At the GGA-PBEsol level, a neutral niobium-on-tantalum antisite in ordered Ta0.125Nb0.875 in I4/mmm, #139 (32-atom host supercell) shows a density of states within about 0.4 eV of the Fermi level of 1.393 states/eV per atom. According to r²SCAN, ScCuOS in P4/nmm has a theoretical band gap of 1.8 eV. According to HSE12s, La2ZnTiO6 in P21/c, #14 has a theoretical smallest direct gap of 5.128 eV. In the lab, it shows a band gap of 3.9 eV (powder, diffuse reflectance). According to GGA-PBEsol, a (10-10)-oriented surface of Sc2Ni3Si in P63/mmc, #194 (8.6 Å thick film) has a work function of 3.7 eV. At the HSE03 level, a (100)-oriented surface of CoNi in Pnma, #62 (8.5 Å thick film) shows a net moment of 1.4 μB/atom. According to HSE06, a neutral iron monovacancy (14-fold site) in Fe12B5Si in Immm, #71 (36-atom cell, chemical potentials of the pure elements) (remark: doubtful: it includes the strain energy of another functional's geometry) has a defect formation energy of 1.5 eV. According to r²SCAN, a neutral zirconium monovacancy in Mg2ZrRh in C2/m, #12 (32-atom host supercell) has a density of states within about 0.4 eV of the Fermi level of 0.556 states/eV per atom. According to HSE06, a neutral platinum monovacancy (site 1 of 3) in Pt5Pd3 in R-3m, #166 (32-atom host supercell) has a density of states within about 0.4 eV of the Fermi level of 1.181 states/eV per atom. According to r2SCAN+D3(BJ)-ATM, a (001)-oriented surface of In2VO5 in Cmcm, #63 (15.4 Å thick film) has a net moment of 0.1 μB/atom. At the HSE06 level, a (100)-oriented surface of NbCu2 in I4/mmm, #139 (4.1 Å thick film) (remark: doubtful: it includes the strain energy of another functional's geometry) shows a surface energy of 2.0 J/m2. According to HSE06, a (110)-oriented surface of ordered Ba0.8Sr0.2Au in P4/mmm, #123 (5.5 Å thick film) has a theoretical band gap of 0.0 eV. At the HSE06 level, a (101)-oriented surface of Fe5CoNi4 in P4/m, #83 (8.9 Å thick film) shows a work function of 3.9 eV. At the r2SCAN+D3(BJ) level, Sc4Mo4B3C3 in P-1, #2 (remark: doubtful: it includes the strain energy of another functional's geometry) shows an energy of mixing from Sc2Mo2C3 and Sc2Mo2B3 in the C2/m structure of 9.743 meV/atom. According to r2SCAN+D3(BJ), a freestanding sheet of InGa2TeSe2 in Cm, #8 (number of layers: 1) has an energy of formation of -0.5 eV/atom. At the HISS level, a (110)-oriented surface of CsInBr3 in Fm-3m, #225 (16.1 Å thick film) shows an ionization energy of 6.1 eV. According to GGA-PBEsol, copper incorporated on the nickel sublattice (site 3 of 4) in MnFe2Ni3 in P4/mmm, #123 (x_Cu = 16.7%) has a lattice constant a of 2.452 Å, a lattice constant c of 21.46 Å, a mean distance from the doped site to its 12 nearest neighbours of 2.519 Å and a change in volume per atom of 0.914 %.